Calculations on CsCl-type YAu with PET-OMAD-S (machine-learned potential) yield a compression modulus of 89 GPa.
With PBE, we obtain for Sr4SO3 (Pm-3m) (remark: doubtful: the cell and its end members may not have kept one structure) an alloy formation enthalpy from the Fm-3m parent compounds SrO and SrS of 201.6 meV atom⁻¹.
Experimentally, AlCu (C2/m) has a formation enthalpy of -9.5 kcal/mol (298 K). With PET-OMAD-S (machine-learned potential), we obtain for AlCu (P3m1) a formation energy of -0.04 eV/atom.
Experiment gives Si (Fd-3m) a = 5.43 Å (298 K) and a density of 2.33 g/cm³ (cubic, 298 K). Calculations on diamond cubic Si (Fd-3m) with PBEsol yield a lattice constant a of 5.436 Å, a density of 2.323 g/cm3, a mean nearest-neighbour distance of 2.354 Å and an average bond length from Si to its 4 closest atoms of 2.354 Å.
Measurements on TiB2 (P6/mmm) find a bulk modulus of 246 GPa (ceramic, average over several tests, plate impact tests). With PBEsol, we obtain for AlB2-type TiB2 (P6/mmm) a compression modulus of 266 GPa.
With PBEsol, we obtain for cubic ordered Sr0.25Ca0.75Te (Pm-3m) a density of 4.592 g/cm3, a mean nearest-neighbour distance of 3.190 Å, a lattice constant a of 6.380 Å, an average bond length from Sr to its 6 closest atoms of 3.190 Å and an average bond length from Ca to its 6 closest atoms of 3.190 Å.
With LDA, we obtain for orthorhombic CaSn (Cmcm) a volume per atom of 28.3 Å3/atom.
Calculations on RuO2 (P42/mnm) (+2% biaxial strain in the (001) plane) with PW91 yield a density of electronic states g(E) within roughly 0.2 eV on either side of the Fermi level of 0.640 states/eV per atom.
Experimentally, unstrained CdS (P63mc) has a volume of 25.12 Å³/atom (diffraction). Calculations on wurtzite CdS (P63mc) (+1.5% biaxial strain in the (0001) plane) with MS2 yield a volume per atom of 25.8 Å3/atom.
As measured, RbCl (Fm-3m) has a shear modulus of 7.63 GPa, a Young's modulus of 19.73 GPa (NaCl structure, polycrystal, 298 K, Voigt-Reuss-Hill average of single-crystal constants, from single-crystal elastic constants), a C11 of 36.1 GPa (cubic, 298 K), a C12 of 6.2 GPa (single crystal, 300 K) and a C44 of 4.7 GPa (single crystal, 300 K). With PBE+D3(BJ), we obtain for rocksalt RbCl a Hill-averaged shear modulus GH of 8.44 GPa, a VRH Young's modulus of 21.62 GPa, a C11 of 40.29 GPa, a C12 of 4.59 GPa and a C44 of 4.84 GPa.
With LDA, we obtain for zinc-blende AlAs (F-43m) (-1% uniaxial strain along [111]) a hole conductivity effective mass (directional harmonic mean) of 0.244 m_0, an elastic strain energy of 0.933 meV atom⁻¹ and a σ (uniaxial, tension positive) of -1.338 GPa.
Calculations on tetragonal TaWSi4 (P4/mmm) with PBEsol yield a density of 9.536 g/cm3, a mean nearest-neighbour distance of 2.630 Å, a lattice constant a of 3.225 Å, a c-axis length of 7.988 Å and a ⟨d⟩ from the Ta site to its 10 NNs of 2.662 Å.
Calculations on trigonal WNb2 (P-3m1) with PBEsol yield a phonon-limited basal-plane resistivity at 300 K of 9.222 micro-ohm cm, a phonon-limited resistivity along the c axis at 300 K of 9.279 micro-ohm cm, an electron-phonon interaction constant lambda of 0.582 and a mean free path of electrons at 300 K of 7.168 nm.
Experiment gives BAs (F-43m) a shear modulus of 128 GPa (cubic), a Young's modulus of 388 GPa (cubic, single crystal), a C11 of 285 GPa (zinc blende, single crystal, surface acoustic waves and picosecond ultrasonics), a C12 of 79.5 GPa (zinc blende, single crystal, from C11 and literature bulk modulus) and a C44 of 173 GPa (single crystal, 295 K, picosecond interferometry). Calculations on cubic BAs (F-43m) with PET-OMAD-S (machine-learned potential) yield a Hill-averaged shear modulus GH of 107.7 GPa, a VRH Young's modulus of 254.7 GPa, a C11 of 243.3 GPa, a C12 of 78.90 GPa, a C44 of 129.1 GPa and a highest Γ-point phonon frequency of the simulation cell of 727.5 cm⁻¹.
As measured, BN (F-43m) has a thermal conductivity of 7.6 W/(cm K) (zincblende, 298 K). Calculations on c-BN with rev-vdW-DF2 yield an isotropic average of the lattice thermal conductivity tensor at 300 K of 818.5 W/m-K and a Tr(κL)/3 at 300 K with zero isotopic mass variance of 1732 W/m-K.
Experimentally, NiAl (Pm-3m) has a = 2.88 Å (CsCl type, 298 K) and a density of 5.86 g/cm³. With PBEsol, we obtain for B2 NiAl (Pm-3m) a lattice constant a of 2.862 Å, a density of 6.071 g/cm3 and a mean nearest-neighbour distance of 2.478 Å.
Calculations on TiTaC (P3m1) with r2SCAN+SOC yield a formation energy of -0.73 eV/atom.
With PBEsol, we obtain for wurtzite MgS (P63mc) an average electron effective mass of 0.26 m_0.
With r2SCAN, we obtain for cubic Ca3NSb (Pm-3m) a hole conductivity effective mass (directional harmonic mean) of 0.210 m_0.
Measurements on unstrained SiC (zincblende, F-43m) find an electron mass of 0.31 m_e. Calculations on 3C-SiC (F-43m) (-0.8% uniaxial strain along [110]) with r2SCAN yield an average electron effective mass of 0.29 m_0.
With PBEsol, we obtain for InAlPAs (P3m1) (+2.4% biaxial strain in the (0001) plane) a lowest ω_opt(Γ) (< 0 if imaginary) of 60.03 cm⁻¹, an isotropic average of the lattice thermal conductivity tensor at 300 K of 28.61 W/m-K, a κL (⊥ c, 300 K) of 30.81 W/m-K, a c-axis phonon thermal conductivity κph at T = 300 K of 24.23 W/m-K and a Tr(κL)/3 at 300 K with zero isotopic mass variance of 28.69 W/m-K.
With HSE06@PBE, we obtain for rhombohedral ZnSiN2 (R3m) a calculated E_gap of 2.17 eV.
With WC, we obtain for trigonal ZrWSi (P3m1) a formation energy of 0.02 eV/atom.
When TiH2 (I4/mmm) is measured, the volume is 7.25 Å³/atom (diffraction). Calculations on ε-TiH2 (I4/mmm) with CHGNet 0.3.0 (machine-learned potential) (remark: doubtful: it relaxed to a cell whose proportions differ from the given one's by over 8%) yield a volume per atom of 7.2 Å3/atom.